{"formula": "monoclinic InSe", "case": "2D sheet, layer count 3", "xc": "PBE+D3(BJ)", "CBM depth below vacuum [eV]": 4.14, "lab value": "InSe (layered, R3m): electron affinity = 4.45 eV (few layers)"}